At the HSEsol level, grattarolaite (Fe$_3$O$_7$P) ((0001) plane strained biaxially by -2.25%) (remark: not the ground state) shows a largest local spin magnetic moment μ$_{spin}$ of 3.944 μ_B. Measurements on unstrained Fe3O7P (rhombohedral, non-centrosymmetric, R3m) find an ordered moment of 4.3 μB (powder, for Fe). At the rev-vdW-DF2 level, rhombohedral P$_2$PbSi (R3m, #160) (1 GPa) shows a volume of 25.4 Å^3/atom. According to DFT-LDA, monoclinic ordered MgSn$_{0.5}$Ge$_{0.5}$O$_2$ (Cm, #8) has a calculated E$_{gap}$ of 0.80 eV. At the SevenNet-l3i5 (machine-learned potential) level, Pd4GeSi3 (Pm) shows a K$_0$ of 146 GPa. At the DFT (PBE) level, tetragonal LaAlO$_3$ (lanthanum aluminum oxide) (I4/mcm, #140) (remark: without LO-TO splitting) shows a highest Γ-point phonon frequency of 730 cm^-1. According to PBE0@PBE, NaBiO2 (R-3m) has a calculated lowest direct bandgap of 3.296 eV. At the DFT (PBEsol) level, trigonal K$_2$PtC$_2$ (potassium platinum carbide) (P$\bar{3}$m1, #164) ((0001) plane strained biaxially by +2%, remaining dimensions unchanged) (remark: doubtful: the differences between the cells may be largely numerical noise or rounding) shows a direction-averaged hole mass m$_h$ (harmonic mean) of 0.451 m_0. At the PBE+D3(BJ) level, tetragonal ordered CaTe$_{0.5}$Se$_{0.5}$ (P4mm, #99) (50% unlike-species pairs, P4mm ordering) shows a volume of 28.4 Å^3/atom.